Simulation summary

With r2SCAN+U, we obtain for NaV4O5 (P1) a ΔHf of -2.2 eV atom⁻¹.
Calculations on MnGeAs2 (I-42d) with r2SCAN yield a ΔHf of -0.2 eV atom⁻¹.
With r2SCAN, we obtain for Cu1 Mn5 Na4 O10 (P-1) a ΔHf of -1.9 eV atom⁻¹.
With r2SCAN+rVV10, we obtain for Ag2 I6 Re1 (P-62m) a ΔHf of -0.1 eV atom⁻¹.
In the lab, O1 Pb1 (red tetragonal, P4/nmm) shows a formation enthalpy of -219.1 kJ/mol. With HSE06+D3, we obtain for O1 Pb1 (R3m) a ΔHf of -0.8 eV atom⁻¹.
With r2SCAN, we obtain for Ga1 Mn2 Ni2 (R-3m) a ΔHf of -0.3 eV atom⁻¹.
With r2SCAN, we obtain for Au1 Br2 K1 (Pa-3) a ΔHf of -1.1 eV atom⁻¹.
With r2SCAN, we obtain for H6 Mn1 Na1 Sr2 (Fm-3m) a ΔHf of -0.4 eV atom⁻¹.
In the lab, YAs (Fm-3m) shows a formation enthalpy of -324 kJ/mol (298 K, thermochemical tables). Calculations on rock-salt YAs (Fm-3m) with r2SCAN yield a ΔHf of -1.8 eV atom⁻¹.
Experiment gives TiCu4 (Pnma) a formation enthalpy of -27.65 kJ/mol (calorimetry). Calculations on TiCu4 (Pnma) with r2SCAN yield a ΔHf of -0.1 eV atom⁻¹.
Calculations on Ge2 Li4 Pt1 Zn1 (R3m) with r2SCAN yield a ΔHf of -0.5 eV atom⁻¹.
With r2SCAN+U, we obtain for F6 Fe1 Pd1 (C2/m) a ΔHf of -2.0 eV atom⁻¹.
With PBE, we obtain for N2 V3 (R-3) a ΔHf of -0.9 eV atom⁻¹.
Calculations on Au1 Mg2 (Pnma) with r2SCAN yield a ΔHf of -0.5 eV atom⁻¹.
Calculations on CeTi7Fe8 (Pm-3m) with r2SCAN yield a ΔHf of -0.1 eV atom⁻¹.
Calculations on Ba3 Mn1 O4 (Immm) with r2SCAN+U yield a ΔHf of -2.5 eV atom⁻¹.